Calculated properties

Li2AuGe (F-43m), +0.8% uniaxial strain along [001] by PBE → mean atomic volume 15 Å^3/atom [lab value: unstrained Li2AuGe (F-43m): volume 14.68 Å³/atom (diffraction)]
BaSrHf2O6 (Cmmm) by PBE → conduction-band effective mass 0.48 m_0
GdBS3 (Pna2_1) by PBE+U → heat of formation -1.5 eV/atom
Ta2NbGe6 (C222) by PBE → heat of formation -0.3 eV/atom